DFT results

formula & symmetry & method & remark & volume [Å³/atom] & measured \\
\hline
Sc5Fe & No. 2 & r2SCAN+rVV10 & - & 21.4 & - \\
Ca2Al2SiGeO8F2 & No. 5 & PBEsol & - & 11.1 & - \\
CmCl3 & No. 176 & PBEsol & - & 24.0 & - \\
ordered In0.5Ga0.5Sb & No. 156 & MACE-MPA-0 (machine-learned potential) & - & 32.9 & - \\
Pb4MgSe3S2 & No. 1 & r2SCAN & - & 27.0 & - \\
BiInTe3 & No. 8 & r2SCAN+D3(BJ) & - & 33.2 & - \\
InGa2As2Sb & No. 44 & r2SCAN & - & 26.5 & - \\
V8Au & No. 139 & r2SCAN+D3(BJ)-ATM & - & 13.5 & - \\
Na2ScSbSe4 & No. 10 & WC & - & 24.0 & - \\
AlBiV2O8 & No. 2 & PET-MAD-S 1.6+D3(BJ) (machine-learned potential) & - & 11.2 & - \\
MnFe3Co & Cm & r2SCAN & doubtful & 12.1 & - \\
SrCaSi & No. 129 & PBEsol & - & 30.2 & SrCaSi (Pnma): volume 30.63 Å³/atom (diffraction) \\
FeAu5 & No. 12 & r2SCAN & - & 16.9 & - \\
Pd2P & No. 36 & PBEsol & - & 14.2 & - \\
Al6N5P & No. 146 & PET-OMat-S+D3(BJ) (machine-learned potential) & - & 11.7 & - \\
Mg4ZnGa & No. 123 & r2SCAN & - & 19.6 & - \\